Simulation summary

L10 CoPt in P4/mmm was studied in r2SCAN-L, where its density of states within about 0.4 eV of the Fermi level equals 1.004 states/eV per atom, its spin polarisation near the Fermi level equals -60.34 % and its largest spin moment on one atom equals 1.929 μB. When it is measured, the ordered moment is 1.7 μB (for Co, on a powder).
Within r2SCAN, As on the Te site in Li$_{2}$PdTeO$_{6}$ in R3 (1 of 4 replaced) is found to have a net spin moment of the cell of 1 μB and a largest spin moment on one atom of 0.092 μB.
Within PBEsol, low-temperature orthorhombic La$_{2}$NiO$_{4}$ is found to have a lattice constant a of 5.302 Å, a lattice constant b of 12.77 Å, a lattice constant c of 5.355 Å, a density of 7.339 g/cm³, a mean distance to the nearest neighbour of 2.136 Å and a mean distance from Ni to its 4 nearest neighbours of 1.885 Å. Experimentally, La2NiO4 (Cmce) has a = 5.45, b = 12.512, c = 5.527 Å (diffraction, on the paper's own axes). Experimentally, La2NiO4 (Fmmm) has a density of 7.02 g/cm³ (powder, 298 K, from literature cell parameters, X-ray density).
MoCrMnAl in F-43m was studied in PBEsol+DMFT, where its largest lasting moment of a d shell in the paramagnet equals 0.951 μB, its largest instantaneous moment of a d shell equals 2.169 μB and its mass enhancement of the quasiparticles equals 1.967.
Within BEEF-vdW, defect pyrochlore potassium niobate (remark: doubtful: the result may have an error that comes from the set-up or the analysis) is found to have a theoretical widest gap near the Fermi level of 2.663 eV and a theoretical gap between filled and empty levels of 2.663 eV.
The (010) face of NbCoGe in Pnma (3.7 Å thick) was studied in PBEsol, where its surface energy equals 2.4 J/m².
Within r2SCAN, a neutral Fe monovacancy in LaFe$_{4}$Cu$_{3}$O$_{12}$ in Im-3 (40-atom host supercell, chemical potentials taken from the elemental phases) (remark: doubtful: the cells may differ in a second way, such as a distortion that only some of them made, so their differences needn't come from the stated change) is found to have a formation energy of 4.9 eV.
Within vdW-DF3-opt1, the (10-11) face of W$_{6}$Ni$_{7}$ in R-3m (4.0 Å thick) (remark: doubtful: it includes the strain energy of another functional's geometry) is found to have a surface energy of 3.3 J/m².
TaMoRh$_{8}$ in Cmmm was studied in RPA@r2SCAN, where its energy of mixing from MoRh4 and TaRh4 in the I4/mmm structure equals -15.33 meV/atom.
Within r2SCAN, As on the Si site in ZrSiS (zirconium silicon sulfide) in P4/nmm (1 of 8 replaced) is found to have a substitution energy of 0.1 eV.
Within HSE06, the (110) face of ordered MgIn$_{0.8}$Al$_{0.2}$ in P4/mmm (9.0 Å thick) is found to have a work function of 3.9 eV.
Within r2SCAN+SOC, neutral antisite In on the Ru sublattice (next to 6 Ru and 8 Ta) in Ta$_{2}$Ru$_{3}$In in P4/mmm (24-atom host supercell, chemical potentials taken from the elemental phases) is found to have a formation energy of 2.6 eV.
Mn$_{6}$Al$_{11}$Tl in Amm2 (dopant pair: middle) was studied in HSE06 (remark: not the ground state), where its density of states within about 0.4 eV of the Fermi level equals 0.401 states/eV per atom, its spin polarisation near the Fermi level equals -24.10 %, its net spin moment of the cell equals 38.06 μB and its largest spin moment on one atom equals 3.728 μB.
S on the P site in MgCdGe$_{2}$P$_{4}$ in I-4 (1 of 16 replaced) was studied in r2SCAN, where its lattice constant a equals 5.748 Å, its lattice constant c equals 10.83 Å, its mean distance from the doped site to its 4 nearest neighbours equals 2.519 Å and its change in volume per atom equals 0.510 %.
Within rVV10, Zr on the Bi site (site 4 of 5) in Bi$_{5}$SbTe$_{9}$ in P3m1 (1 of 15 replaced) (remark: doubtful) is found to have a net spin moment of the cell of 0.170 μB and a largest spin moment on one atom of 0.049 μB.
Ag$_{3}$Rh$_{3}$Co$_{6}$Al$_{4}$ in Cm was studied in PBEsol (remark: doubtful: the cell and its end members may not have kept one structure), where its energy of mixing from Rh3Co3Al2 and Ag3Co3Al2 in the Pm structure equals 74.37 meV/atom.
Within MACE-MPA-0 (machine-learned potential), S substituting for I in NbSe2IBr in P-1 (1 in 6) (remark: doubtful: it includes the strain energy of another functional's geometry) is found to have a substitution energy of 0.6 eV.
Within HSE06, a neutral Pt vacancy (site 1 of 5) in Pt5Cu3 in P1 (24-atom cell) is found to have a density of states within about 0.4 eV of the Fermi level of 0.548 states/eV per atom.
wurtzite-derived magnesium germanium nitride was studied in r2SCAN, where its volume equals 12 Å³ per atom.
ordered Hf$_{0.5}$Zr$_{1.5}$Au in P4mm was studied in SevenNet-l3i5 (machine-learned potential), where its elastic constant C44 equals 44.75 GPa, its Poisson's ratio (Hill average) equals 0.387, its longitudinal speed of sound in a polycrystal equals 3.883 km/s, its transverse speed of sound in a polycrystal equals 1.670 km/s and its elastic Debye temperature equals 202.8 K.
Within r2SCAN, the (110) face of TiMo$_{2}$Al in F-43m (11.0 Å thick) is found to have a surface energy of 2.2 J/m².
Neutral antisite Mo on the Nb sublattice (next to 4 Mo and 4 Nb) in Nb$_{2}$VMo in F-43m (32-atom host supercell, chemical potentials taken from the elemental phases) was studied in vdW-DF-C09 (remark: doubtful: it includes the strain energy of another functional's geometry), where its formation energy equals -0.2 eV.
The (010) face of Sr$_{2}$ZnPBi in P2$_{1}$/m (8.9 Å thick) was studied in r2SCAN+SOC (remark: doubtful: it includes the strain energy of another functional's geometry), where its surface energy equals 0.8 J/m².
Within HSE06, a neutral Sn interstitial in CuIn$_{2}$Sn$_{2}$ in C2/c (periodic cell with 30 atoms) is found to have a density of states within about 0.4 eV of the Fermi level of 0.365 states/eV per atom.
Cu2Al in P-3m1 was studied in r2SCAN+D3(BJ)-ATM, where its volume equals 12 Å³ per atom.
Within r2SCAN, Cd on the Al site (next to 5 Al, 4 Co and 1 Sc) in ScCo$_{4}$Al$_{8}$ in Immm (1 of 16 replaced) is found to have a density of states within about 0.4 eV of the Fermi level of 0.653 states/eV per atom.
A neutral Ni monovacancy (next to 8 Co and 4 Ni) in Co$_{4}$Ni$_{3}$Ag in P2/m (32-atom host supercell, chemical potentials taken from the elemental phases) was studied in r2SCAN+rVV10, where its formation energy equals 2.0 eV.
Within r2SCAN+D3(BJ), a neutral Se vacancy (site 4 of 4) in TaPt3Se8 in P-3m1 (36-atom cell) (remark: doubtful: the cells may differ in a second way, such as a distortion that only some of them made, so their differences needn't come from the stated change) is found to have a density of states within about 0.4 eV of the Fermi level of 0.222 states/eV per atom.
PdTeI in P4$_{2}$/mmc was studied in HSE06 (remark: doubtful: it includes the strain energy of another functional's geometry), where its formation energy equals -0.5 eV per atom.
Within PBEsol, neutral antisite Mo on the Nb sublattice in TiNbMo$_{6}$ in P4/mmm (32-atom host supercell, chemical potentials taken from the elemental phases) is found to have a formation energy of 0.1 eV.
The (110) surface of NbFe2In in Fm-3m (4.3 Å film) was studied in PET-OMat-S (machine-learned potential), where its surface energy equals 1.6 J/m².
Ba$_{3}$NbFe$_{2}$O$_{9}$ in P-3m1 was studied in PBEsol, where its largest spin moment on one atom equals 2.900 μB.